Pt<sub>2</sub>Si [I4/mmm, #139], +0.5% isotropic strain within the (001) plane | DFT (LDA) | cell volume per atom 15.2 A^3/atom [measured: unstrained Pt2Si (I4/mmm): volume 15.49 Å³/atom (diffraction)]